Simulation summary

## Ta2O5 (space group Pmm2)
DFT-PBE results
computed direct band gap: 2.662 eV
measured: Ta2O5 (Amm2): band gap 4.0 eV (powder, diffuse reflectance)

## MnCo2 (space group Fd-3m, no. 227)
DFT (LDA) results
average DOS within approximately ±0.2 eV of the Fermi level: 1.596 states/eV per atom
spin polarization P close to the Fermi level: 2.23 %
largest single-site spin moment (m_max): 3.110 Bohr magnetons

## 4H-ZnS, -0.8% (0001) biaxial strain
PET-MAD-S 1.6 (machine-learned potential) results
volume per atom: 19 Å^3/atom
measured: unstrained ZnS (4-layer polytype, P63mc): volume 19.81 Å³/atom (diffraction)

## Mg6STe5 (space group Cm, no. 8)
PET-OMat-S (machine-learned potential) results
formation energy per atom: -0.9 eV atom⁻¹

## Zn4Se3Te (space group P3m1, no. 156)
r2SCAN+D3(BJ)-ATM results
electron band mass: 0.13 m_e

## wurtzite CdTe (space group P63mc)
HSE03 results
computed direct band gap: 1.399 eV
measured: CdTe (P63mc): band gap 1.47 eV (film, UV-Vis absorption)

## Al2PAs (space group P3m1, no. 156)
HSE06@PBE results
computed VBM–CBM gap: 2.4 eV

## Tl2CoP2O7 (space group P-421m, no. 113)
DFT (r2SCAN) results
largest single-site spin moment (m_max): 2.690 Bohr magnetons

## In4BAs2Sb3 (space group R3m, no. 160)
DFT-PBEsol results
formation energy per atom: 0.1 eV atom⁻¹

## Ba2AlSbO6 (space group P4/mmm, no. 123)
DFT-PBEsol results
volume per atom: 13 Å^3/atom

## TiTaSiGe (space group Cm, no. 8), [001]–[010] shear strain: +1.8%
PET-OMAD-S (machine-learned potential) results
strain energy per atom: 0.826 meV atom⁻¹
tangential stress: 0.930 GPa

## SrPbRu2O6 (space group I-42m, no. 121), +0.8% (100) biaxial strain
DFT-PBE results
cell length c: 8.136 angstrom
calculated density: 7.798 g/cc
average nearest-neighbour interatomic distance: 2.127 angstrom
shortest Sr–neighbor distance in the first coordination shell: 2.585 angstrom
longest Sr–neighbour distance in the first coordination sphere: 2.808 angstrom
strain perpendicular to the (100) plane: -0.795 %

## NiCu3 (space group C2/m, no. 12)
DFT-PBEsol results
calculated density: 9.369 g/cc
average nearest-neighbour interatomic distance: 2.487 angstrom
unit-cell edge length a: 8.287 angstrom
lattice constant b: 2.506 angstrom
cell length c: 4.324 angstrom
conventional unit-cell parameter β: 100.2 degrees

## ScAgS2 (space group R3m, no. 160), [0001]–[11-20] shear strain: +4.5%
DFT-PBEsol results
strain energy per atom: 1.795 meV atom⁻¹
tangential stress: 0.660 GPa

## SrSnO3 (space group R-3, no. 148), in the CdSnO3 lattice
MS2 results
directional harmonic mean hole mass ⟨1/m_h*⟩⁻¹: 2.156 m_e

## L21-TiNi2Al
DFT (r2SCAN) results
remark: without LO-TO splitting
ω_max(Γ): 333 cm⁻¹

## LiAlO2 (space group P41212, no. 92), -0.8% (001) biaxial strain
DFT-PBE results
computed VBM–CBM gap: 4.5 eV

## GaAl2AsSb2 (space group Pm), +2.25% shear strain between [010] and [100]
PW91 results
electron band mass: 0.04 m_e

## CsTiBr3 (space group P63/mmc)
DFT-PBE results
volume per atom: 33 Å^3/atom
measured: volume 32.27 Å³/atom (diffraction)

## zinc-blende GaAs (space group F-43m), +1.5% biaxial strain in the (001) plane
MACE-MPA-0 (machine-learned potential) results
min. optical phonon freq. at Γ (imag. as negative): 241.2 cm⁻¹

## BiSbTe3 (space group R3m, no. 160), -4.5% strain along [11-20], no Poisson relaxation
PBE+D3(BJ) results
average nearest-neighbour interatomic distance: 3.019 angstrom
shortest Te–neighbor distance in the first coordination shell: 2.965 angstrom
longest Te–neighbour distance in the first coordination sphere: 3.225 angstrom

## CoCu (space group P-6m2, no. 187), -0.8% uniaxial deformation along [11-20]
MEAM (force field) results
strain energy per atom: 0.474 meV atom⁻¹
axial stress under uniaxial loading (tensile positive): -1.636 GPa

## AgCuVF6 (space group P42nm, no. 102)
PBE+U results
volume per atom: 14 Å^3/atom

## BaAg2O2 (space group P-3m1)
SevenNet-l3i5 (machine-learned potential) results
volume per atom: 19 Å^3/atom